trigonal Hf$_2$ZrS$_3$Se$_3$ (P31m, trigonal), Cu$_\text{i}^{0}$ center, 27 atoms per supercell; DD-RSH-CAM; computed gap between filled and empty levels 0.000 eV
trigonal TaV$_3$Ga$_2$C$_2$ (P3m1, trigonal); PET-OMat-S (machine-learned potential); elastic constant C44 141.8 GPa; Poisson's ratio (Hill average) 0.221
elpasolite K$_2$NaCrF$_6$, (110) face, d$_{slab}$ = 8.8 Å; MACE-MPA-0 (machine-learned potential); surface energy 0.53 J/m2
ZnInNO (Pmc21); r2SCAN meta-GGA; volume 13.7 Å³/atom
tetragonal LuPt$_5$P (P4/mmm, tetragonal); PET-MAD-S 1.6 (machine-learned potential); volume 16.1 Å³/atom
orthorhombic Ni$_3$Fe$_2$Cu$_3$ (Cmmm, orthorhombic); DFT (PBEsol); formation energy 0.08 eV/atom
orthorhombic Sc$_5$Co$_2$Te (Fmmm, orthorhombic), Ta$_\text{Sc}$ center (4-fold site), site fraction 1/20; r2SCAN+SOC (remark: doubtful: it includes the strain energy of another functional's geometry); substitution energy 0.19 eV
triclinic FrSnTe$_3$ (P$\bar{1}$, triclinic); DFT (PBEsol) (remark: doubtful: it relaxed to a cell whose proportions differ from the given one's by over 8%); hole mass (harmonic mean over directions) 0.794 m_e; shear modulus (Hill average) 4.68 GPa; Young's modulus (Hill average) 12.27 GPa; Poisson's ratio (Hill average) 0.312; longitudinal speed of sound in a polycrystal 1.724 km/s
tetragonal Ca$_2$PdCu$_4$Ge$_3$ (P$\bar{4}$m2, tetragonal), V$_\text{Ca}^{0}$ center, 30-atom cell, chemical potentials of the pure elements; vdW-DF2 (remark: doubtful: it includes the strain energy of another functional's geometry); formation energy 2.87 eV
tetragonal RuCu$_4$Al$_{10}$ (I4/mmm, tetragonal), Sn$_\text{Al}$ center (site 1 of 3), site fraction 1/20; optB88-vdW; density of states within about 0.4 eV of the Fermi level 0.366 states/eV per atom
Ga4AlP3Sb2 (Cm); HISS+SOC (remark: doubtful: the step to a band edge, which was taken from another method's bands, may not hold here); computed widest gap near the Fermi level 1.586 eV; computed gap between filled and empty levels 1.586 eV
tetragonal HfRhNi$_2$ (P4/mmm, tetragonal), Ag$_\text{Rh}$ center, site fraction 1/8; PBEsol+DMFT (remark: doubtful: differences from other cells or methods may come from unequal k-meshes, smearings or other settings); largest lasting moment of a d shell in the paramagnet 0.124 μB; largest instantaneous moment of a d shell 1.022 μB
GeSi3 (Pmmn), (100) surface, 9.7 Å film, hydrogen-capped; HISS; electron affinity 3.23 eV
2H-CdI$_2$, freestanding sheet, 3-layer slab; LDA+SOC; computed band gap 1.81 eV; vs expt.: CdI2 (P-3m1): band gap = 3.48 eV (an indirect gap, at 77 K, by optical absorption, on a single crystal)
Ca2Ir3ZnGa4 (P-4m2), neutral Ga-on-Ir antisite (4-fold site), 30-atom cell, from the pure elements; r2SCAN meta-GGA; formation energy 0.29 eV
monoclinic Rb$_2$LaBiS$_4$ (P2/m, monoclinic), Ti$_\text{La}$ center, site fraction 1/4; HISS; computed gap between filled and empty levels 2.772 eV; net spin moment of the cell 1 μB; largest spin moment on one atom 0.922 μB
TaNb2W2Mo (Amm2), (010) surface, 9.0 Å film; r2SCAN meta-GGA; surface energy 2.87 J/m2
trigonal BaSi$_2$, (10$\bar{1}$1) face, d$_{slab}$ = 11.6 Å; rMS-RPBEl; density of states within about 0.2 eV of the Fermi level 0.399 states/eV per atom
TiPd2In (P63/mmc); PET-MAD-S 1.6 (machine-learned potential); volume 17.2 Å³/atom
orthorhombic Pb$_3$S$_2$Se (Immm, orthorhombic), (100) face, d$_{slab}$ = 6.3 Å; DFT-LDA; work function 4.63 eV
Heusler TaCo$_2$Al, Mn$_\text{Ta}$ center, site fraction 1/8; DFT (PBEsol); density of states within about 0.4 eV of the Fermi level 0.530 states/eV per atom; spin polarisation near the Fermi level 12.65 %; net spin moment of the cell 17.79 μB; largest spin moment on one atom 3.249 μB
orthorhombic Ti$_4$NiAgAl$_6$ (Imm2, orthorhombic), V$_\text{Al}^{0}$ center (site 2 of 6), 24 atoms per supercell; r2SCAN meta-GGA; mean outward shift of the defect site's first shell of neighbours -0.001 Å; largest shift of a host atom 0.065 Å
orthorhombic In$_5$P$_3$Sb$_2$ (Imm2, orthorhombic); r2SCAN+rVV10 (remark: doubtful: it includes the strain energy of another functional's geometry); formation energy -0.26 eV/atom
orthorhombic Mg$_4$La$_2$PtCu (Amm2, orthorhombic), Co$_\text{Cu}$ center, site fraction 1/4; MACE-MPA-0 (machine-learned potential); substitution energy 0.27 eV
tetragonal PuOF (P4/nmm, tetragonal), (100) face, d$_{slab}$ = 7.8 Å; HSE06 hybrid DFT (remark: doubtful: it includes the strain energy of another functional's geometry); surface energy 0.62 J/m2
tetragonal Y$_2$BiO$_2$ (I4/mmm, tetragonal), In$_\text{Bi}$ center, site fraction 1/5; HSE06 hybrid DFT; substitution energy 1.15 eV
hexagonal SrNiO$_3$ (P6$_3$mc, hexagonal), (10$\bar{1}$0) face, d$_{slab}$ = 18.5 Å; DFT (PBEsol); surface energy 0.64 J/m2
cubic UNi$_4$In (F$\bar{4}$3m, cubic), Pb$_\text{In}$ center, site fraction 1/4; DFT (PBEsol); lattice constant a 6.946 Å; mean distance from the doped site to its 16 nearest neighbours 2.937 Å; change in volume per atom 1.039 %
monoclinic Cd$_2$P$_3$I (C2/c, monoclinic), Br$_\text{I}$ center, site fraction 1/6; r2SCAN meta-GGA; lattice constant a 8.287 Å; lattice constant b 9.322 Å; lattice constant c 7.579 Å; mean distance from the doped site to its 4 nearest neighbours 3.058 Å; change in volume per atom -0.759 %
tetragonal GdPtSi (I4$_1$md, tetragonal); PBEsol+SOC; density of states within about 0.2 eV of the Fermi level 0.643 states/eV per atom; largest spin moment on one atom 6.754 μB; largest orbital moment on one atom, in size 0.049 μB
MnCN2 (R-3m), P substituting for N, 1 in 16; r2SCAN meta-GGA; substitution energy 2.40 eV
hexagonal Sc$_5$Si$_3$ (P6$_3$/mcm, hexagonal), Pb$_\text{Si}$ center, site fraction 1/12; DFT (PBEsol); density of states within about 0.4 eV of the Fermi level 0.706 states/eV per atom